First-principles data

formula & space group & system & measured & method & remark & result \\
\hline
Al8 Fe4 U1 & C2/m, #12 & - & Al8 Fe4 U1 (I4/mmm): ordered moment 1.08 μB (for Fe, the antiferromagnetic component of a canted Fe moment, at 4.2 K, by neutron diffraction, on a single crystal) & DFT-LDA & - & electronic DOS in a window of about ±0.4 eV centered on the Fermi energy 1.056 states/eV per atom; DOS spin polarization near E$_{F}$ 21.84 %; largest local magnetic moment (spin contribution) 1.191 Bohr magnetons \\
VIn$_{4}$ intermetallic & Im$\bar{3}$m, no. 229 & - & - & BEEF-vdW & - & electronic DOS in a window of about ±0.4 eV centered on the Fermi energy 0.740 states/eV per atom; DOS spin polarization near E$_{F}$ -30.07 %; largest local magnetic moment (spin contribution) 0.820 Bohr magnetons \\
titanium cobalt germanide (Ti$_{4}$Co$_{7}$Ge$_{6}$) & Im$\bar{3}$m, no. 229 & Hf dopant on a Ti site (HfTi), substituted fraction x = 1/8 & - & DFT (PBEsol) & - & electronic DOS in a window of about ±0.4 eV centered on the Fermi energy 0.732 states/eV per atom \\
As1 Cu3 S4 & I$\bar{4}$2m, no. 121 & Se dopant on an As site (SeAs), substituted fraction x = 1/4 & - & AM05 & - & electronic DOS in a window of about ±0.4 eV centered on the Fermi energy 0.312 states/eV per atom \\
YPtNi & P31m & - & - & HSE06 hybrid DFT & - & electronic DOS in a window of about ±0.4 eV centered on the Fermi energy 0.384 states/eV per atom \\
MgNi$_{2}$Al intermetallic & Fm$\bar{3}$m, no. 225 & - & - & HSE06 hybrid DFT & - & electronic DOS in a window of about ±0.4 eV centered on the Fermi energy 0.433 states/eV per atom \\
Br2 Cs2 I4 Ta1 & C2/m, no. 12 & Rb dopant on a Cs site (RbCs), substituted fraction x = 1/8 & - & r2SCAN+D3(BJ) & - & electronic DOS in a window of about ±0.4 eV centered on the Fermi energy 0.689 states/eV per atom \\
barium uranium cobalt oxide (Ba$_{2}$UCoO$_{6}$) & Fm$\bar{3}$m, no. 225 & - & - & PBEsol+SOC & doubtful & electronic DOS in a window of about ±0.4 eV centered on the Fermi energy 0.512 states/eV per atom \\
Pt$_{3}$In$_{4}$ intermetallic & R$\bar{3}$m, no. 166 & neutral In antisite on the Pt site (InPt) (next to 6 In and 2 Pt), supercell of 28 atoms & - & DFT (PBEsol) & - & electronic DOS in a window of about ±0.4 eV centered on the Fermi energy 0.409 states/eV per atom \\
Y8AuGe5 & I-4 & neutral Y vacancy (next to 1 Au and 2 Ge), 28-atom cell & - & BEEF-vdW & - & electronic DOS in a window of about ±0.4 eV centered on the Fermi energy 0.565 states/eV per atom \\
Nb$_{2}$VMo intermetallic & F$\bar{4}$3m, no. 216 & neutral Mo antisite on the Nb site (Mo$_{\mathrm{Nb}}$) (next to 4 Mo and 4 Nb), supercell of 32 atoms & - & HSE06 hybrid DFT & - & electronic DOS in a window of about ±0.4 eV centered on the Fermi energy 0.940 states/eV per atom \\
ordered Sn$_{0.375}$Ge$_{0.625}$ & Fmm2, no. 42 & - & - & DFT-LDA & - & electronic DOS in a window of about ±0.4 eV centered on the Fermi energy 0.068 states/eV per atom \\